cubic LiZrIrSn (space group No. 216) by r2SCAN meta-GGA -> hole mass (harmonic mean over directions) 0.640 m_e, shear modulus (Hill average) 78.29 GPa, Young's modulus (Hill average) 199.9 GPa, elastic constant C11 218.7 GPa, elastic constant C12 114.2 GPa
tetragonal Pd₂SSe (space group No. 115) by GAM -> elastic Debye temperature 190.7 K
rhombohedral Cd₂InTaO₆ (space group No. 146), at the lattice parameters of Mn₂InTaO₆ by HISS -> calculated smallest direct gap 5.163 eV
Cd4SSe3 (space group Cmmm) by HSE06 hybrid DFT -> calculated smallest direct gap 0.466 eV
trigonal NbSn₂S₅Se (space group No. 156) by rev-vdW-DF2 -> volume 22.1 Å³ per atom
rhombohedral Y₅As (space group No. 166) by SevenNet-l3i5 (machine-learned potential) -> formation energy -0.45 eV per atom
Ce4Pt3Au (space group Pmm2), on the lattice of La4Pt3Au by GGA-PBEsol -> net magnetic moment 0.35 μB per atom
Mo15Sn2Se19 (space group R-3c) by GGA-PBEsol -> volume 21.3 Å³ per atom
orthorhombic Ca₈Mg₅Zn (space group No. 65), P = 4 GPa by GGA-PBEsol -> calculated band gap 0.00 eV
tetragonal Sc₃CoPt₂ (space group No. 123), P = 4 GPa by PBEsol+DMFT -> largest lasting moment of a d shell in the paramagnet 0.447 μB, largest instantaneous moment of a d shell 1.496 μB, mass enhancement of the quasiparticles 1.435
hexagonal MgSiB₄ (space group No. 191) by GGA-PBEsol -> density of states within about 0.2 eV of the Fermi level 0.155 states/eV per atom
rhombohedral Cd₄ZnO₅ (space group No. 160) by HSE06 hybrid DFT -> calculated band gap 1.08 eV [experiment: Cd0.8Zn0.2O (alloy, Fm-3m): optical gap 2.52 eV (film, Optical gap)]